DFT results

1. Co2Te3O8 [C2/c]: HSE06 calculated E_gap 3.72 eV
2. strontium orthostannate [Pbam]: r2SCAN+rVV10 compression modulus 120 GPa [measured: Sr2SnO4 (I4/mmm): bulk modulus = 122 GPa (powder, synchrotron XRD in a diamond anvil cell)]
3. CaCu5-type YCu5: r2SCAN theoretical density 7.74 g/cm³, energy above the lowest-energy combination of other phases -34 meV atom⁻¹, atomisation energy per atom 4.13 eV/atom, DOS(E_F) 0.47 per eV per atom
4. Sr7W16SbO48 [P1]: HSE06 E_form -2.26 eV/atom
5. Ta3V6C6F [P-31m], no spin: r2SCAN theoretical density 9.07 g/cm³, atomisation energy per atom 6.79 eV/atom, DOS(E_F) 0.574 per eV per atom
6. alpha-strontium pyrovanadate: HSE06 calculated E_gap 5.06 eV [measured: band gap = 2.97 eV (powder, UV-visible absorption edge)]
7. strontium magnesium phosphide (SrMg5P4) [P-3m1]: r2SCAN G 35 GPa, E-modulus 88 GPa
8. Ba3Fe3Ge2NbO14 [P321]: HSE06 V/N 14.9 Å³ per atom
9. L21 Ni2NbGa(111) slab, spin polarisation off: r2SCAN+rVV10 surface energy per unit area 2.34 J m⁻²
10. LiTaTeO6 [R3]: r2SCAN total magnetic moment per atom 0.00 μB/atom
11. intermetallic HoThNi2(001) slab [Amm2], sites: 2: RPA, on RPBE's structures CO adsorption energy (RPA) -1.81 eV
12. SrAg2BiSb [P4/nmm]: r2SCAN+rVV10 V/N 26.8 Å³ per atom